Computed values

Task: estimate the PET-OMAD-S (machine-learned potential) result for InBAs2 (P-4m2, #115).
Answer: volume per atom 20.1 A^3/atom

Q: What does Stillinger-Weber (force field) give for Zn2SSe (P3m1, #156) (+2% uniaxial strain along [11-20]) (remark: without LO-TO splitting)?
A: The highest phonon wavenumber at q = 0 (without LO–TO splitting) is 443 cm⁻¹.

Q: What does PBE give for Si6GeC5 (P31m)?
A: The hole eff. mass (directional harmonic avg.) is 0.534 mₑ.

Task: estimate the PBE+U result for Sc2Mn2Fe2O9 (P21/c, #14).
Answer: theoretical k-mesh bandgap (can be wider than the actual bandgap, values under 0.1 eV given as 0) 1.46 eV

Task: estimate the PBEsol result for Co3Ag3Sb2 (P4mm, #99).
Answer: net spin moment 0.47 μB per atom

Q: What does WC give for Al5P4As (Imm2) (-1% uniaxial strain along [100])?
A: The theoretical E_g^dir is 1.245 eV.

Q: What does PBE give for HfTi2N3 (P-3m1, #164)?
A: The DOS near E_F (about ±0.2 eV) is 0.349 states/eV per atom.

Task: estimate the LDA result for Cs2FeGaS4 (C2, #5) (+3% biaxial strain in the (001) plane, other dimensions held) (remark: doubtful).
Answer: hole eff. mass (directional harmonic avg.) 2.595 mₑ

Q: What does r²SCAN give for PbSiC2 (R3m, #160) (remark: doubtful: it includes the strain energy of another functional's geometry)?
A: The enthalpy of formation is 0.76 eV/atom.

Task: estimate the optB88-vdW result for ZrMoP2 (Imm2, #44) (+1.5% uniaxial strain along [001]).
Answer: volume per atom 16.8 A^3/atom

Task: estimate the PBEsol result for GdAgGe (P-62m, #189) (+1.6% biaxial strain in the (0001) plane, other dimensions held).
Answer: DOS near E_F (about ±0.2 eV) 0.159 states/eV per atom, spin polarization near E_F -4.06 %, largest single-site spin moment (m_max) 6.807 Bohr magnetons, strain energy 5.833 meV atom⁻¹ and direction-averaged in-plane stress σ_ip (positive for tension) 2.950 GPa

Task: estimate the PBE result for Ti3CuAl2 (P2/m, #10).
Answer: DOS near E_F (about ±0.4 eV) 0.950 states/eV per atom

Task: estimate the PBEsol result for K3ClBr2 (P-6m2, #187) (on the lattice of Tl3ClBr2).
Answer: theoretical E_g^dir 4.319 eV

Task: estimate the LDA result for RuCo2TiSi8 (Pmmm, #47) (remark: doubtful: it includes the strain energy of another functional's geometry).
Answer: enthalpy of formation -0.46 eV/atom

Q: What does r²SCAN give for GeScInTe4 (R3m) (remark: doubtful: it includes the strain energy of another functional's geometry)?
A: The enthalpy of formation is -0.61 eV/atom.

Task: estimate the PBEsol result for 2H-silicon carbide (+1.5% biaxial strain in the (10-10) plane).
Answer: volume per atom 10.6 A^3/atom
In experiments on unstrained SiC (P63mc), the volume is 10.34 Å³/atom (diffraction).